First-principles data

Hf$_{6}$Nb$_{2}$CrIn$_{3}$ (Cmmm, orthorhombic) by r2SCAN meta-GGA -> enthalpy of formation -0.12 eV atom⁻¹
CuBS$_{2}$ (I-42d, tetragonal), -0.5% uniaxial strain along [110] by HISS -> calculated E$_{g}$^dir 3.256 eV [lab value: CuBS2 (I-42d): optical gap 3.61 eV (at an unstated temperature, by diffuse reflectance, on a powder)]
TaCu2Al (Fm-3m) by HSE06 hybrid DFT -> lowest Γ-point phonon frequency excluding acoustic modes (imaginary reported as negative) 151.1 cm⁻¹
C$_{2}$HgN$_{2}$S$_{2}$ (P2$_{1}$/c, monoclinic) by BEEF-vdW -> cell volume per atom 22.8 Å³ per atom [lab value: C2HgN2S2 (C2/m): volume 20.12 Å³/atom (diffraction)]
Ba$_{2}$AgCu$_{2}$ (R-3m, rhombohedral) by PET-MAD-S 1.6 (machine-learned potential) (remark: without LO-TO splitting) -> ω$_{max}$(Γ) 181 cm⁻¹
CsHS (P21/m), -0.5% biaxial strain in the (010) plane by r2SCAN meta-GGA -> d$_{max}$ from S to its first coordination shell 1.344 Å
Hg$_{2}$SSe (Pmn2$_{1}$, orthorhombic) by Stillinger-Weber (force field) -> G$_{VRH}$ 21.31 GPa, Young's modulus (Voigt–Reuss–Hill average) 57.11 GPa, Poisson's ratio (Voigt–Reuss–Hill average) 0.340, longitudinal acoustic velocity (polycrystalline average) 3.313 km/s, polycrystalline shear wave velocity 1.632 km/s, Debye temperature derived from elastic moduli 182.8 K
Sn$_{3}$PbSi (R3m, rhombohedral) by SCAN+rVV10 (remark: doubtful: it includes the strain energy of another functional's geometry) -> enthalpy of formation 0.17 eV atom⁻¹
Y$_{3}$Co$_{2}$Ga (P4/mmm, tetragonal) by DFT (PBEsol) -> calculated energy gap 0.00 eV
3R-ScCuO$_{2}$, +1.5% biaxial strain in the (11-20) plane by vdW-DF3-opt1 -> cell volume per atom 12.8 Å³ per atom [lab value: unstrained ScCuO2 (R-3m): volume 12.75 Å³/atom (diffraction)]
RbBa2SbO (P4/mmm) by MACE-MPA-0+D3(BJ) (machine-learned potential) -> enthalpy of formation -1.51 eV atom⁻¹
Ti$_{3}$Ru$_{3}$C$_{2}$N$_{4}$ (P3m1, trigonal) by r2SCAN meta-GGA -> cell volume per atom 10.1 Å³ per atom
Ta$_{8}$Co$_{3}$Si (P422, tetragonal) by SevenNet-l3i5 (machine-learned potential) -> compression modulus 206 GPa
Zn$_{2}$PbO$_{4}$ (Fd-3m, cubic) by HSE06 hybrid DFT -> calculated energy gap 1.10 eV
Au$_{2}$CdGeTe$_{4}$ (I-42m, tetragonal), on the lattice of Au2CdSiTe4 by DFT (PBEsol) (remark: without LO-TO splitting) -> ω$_{max}$(Γ) 213 cm⁻¹
CaBi$_{2}$ZrO$_{6}$ (R3, rhombohedral), at 4.5 GPa by r2SCAN meta-GGA -> a-axis length 5.872 Å, c-axis length 14.40 Å, mass density 7.476 g/cm3, average nearest-neighbor distance 2.154 Å, shortest Zr–X distance (X in the first shell) 2.041 Å, d$_{max}$ from Zr to its first coordination shell 2.177 Å
BaCaAu2P2 (P-3m1) by HSE06 hybrid DFT -> cell volume per atom 23.1 Å³ per atom
Hf$_{4}$Ta$_{4}$Se$_{3}$S (I4mm, tetragonal) by r2SCAN meta-GGA (remark: doubtful: it includes the strain energy of another functional's geometry) -> enthalpy of formation -0.90 eV atom⁻¹
MoPtNi$_{2}$ (I-4m2, tetragonal) by MACE-MPA-0 (machine-learned potential) (remark: without LO-TO splitting) -> ω$_{max}$(Γ) 226 cm⁻¹
Mo2SSeTe2 (R3m, #160), biaxially strained by +1.2% in the (0001) plane by DFT-LDA -> cell volume per atom 21.4 Å³ per atom
AuBiF$_{4}$ (I4$_{1}$/amd, tetragonal) by vdW-DF (remark: without LO-TO splitting) -> ω$_{max}$(Γ) 380 cm⁻¹
VPt (P4/nmm, tetragonal) by r2SCAN+SOC -> cell volume per atom 14.4 Å³ per atom [lab value: VPt (P4/mmm): volume 14.08 Å³/atom (diffraction)]
Sn$_{2}$Cd$_{2}$ZnTe$_{5}$ (R3m, rhombohedral) by HSE06 hybrid DFT (remark: without LO-TO splitting) -> ω$_{max}$(Γ) 162 cm⁻¹
Ba$_{3}$Mg$_{2}$Cu$_{2}$As$_{4}$ (P-3m1, trigonal) by DFT (PBEsol) -> enthalpy of formation -0.85 eV atom⁻¹